Simulation summary

r²SCAN+D4, Reuss's bound, as under hydrostatic pressure gives calcite-type FeCO3 a bulk modulus of 123 GPa. When it is measured, the bulk modulus is 123.7 GPa (siderite, isotropic polycrystal average).
AM05 gives monoclinic Cu2GeS3 a bulk modulus of 82 GPa.
BLYP predicts that K3NaSn3Se8 in P4/nbm, no. 125 has a volume of 35.6 Å³ per atom.
revPBE predicts that CdCl2-type CoCl2 (remark: it relaxed far from the starting structure) has a spin moment of Co of 2.54 μB. In experiments on CoCl2 (R-3m), the ordered moment is 3 μB (rhombohedral, for Co, neutron diffraction).
r²SCAN+D3 gives D019 LaAl3 a lattice constant a of 6.686 Å and a lattice constant c of 4.549 Å. In the lab, LaAl3 (P63/mmc) shows a = 6.662, c = 4.609 Å (hexagonal, Mg3Cd type).
PBE0 predicts that monoclinic Li2ZrO3 in C2/c, no. 15 has a volume of 10.1 Å³ per atom.
DFT-LDA gives sillenite Bi12GeO20 an electronic permittivity of 6.54.
revPBE predicts that Fe2Ge3 in P-4c2 has a spin moment of Fe of 0.70 μB.
AM05 predicts that rhombohedral BiI3 in R-3, no. 148 (remark: it relaxed far from the starting structure) has a volume of 78.9 Å³ per atom. As measured, it has a volume of 42.23 Å³/atom (diffraction).
MS2 predicts that YbVO4 in I41/amd has a formation energy of -2.91 eV per atom.
SCAN predicts that KAg2SbS4 in I-42m, no. 121 has a volume of 25.2 Å³ per atom. As measured, it has a volume of 25.01 Å³/atom (diffraction).
revPBE predicts that Sr2Nb2O7 in Cmc21, no. 36 has a lattice constant a of 3.979 Å, a lattice constant b of 27.530 Å and a lattice constant c of 5.887 Å. When it is measured, a = 3.933, b = 26.726, c = 5.683 Å (diffraction, on the paper's own axes).
r²SCANh gives Ti3GeC2 MAX phase a lattice constant a of 3.082 Å and a lattice constant c of 17.761 Å. Experimentally, it has a = 3.07, c = 17.76 Å.
G₀W₀@r²SCAN gives monoclinic GeP in C2/m, no. 12 (geometry: r2SCAN-rVV10) a calculated band gap of 1.21 eV. As measured, it has a band gap of 0.9 eV.
r²SCAN+D4 predicts that PbB4O7 in Pmn21 has a calculated band gap of 4.82 eV.
revPBE predicts that crednerite CuMnO2 has a bulk modulus of 87 GPa. Measurements on it find a bulk modulus of 116 GPa (monoclinic distorted delafossite, powder, synchrotron XRD in diamond anvil cell).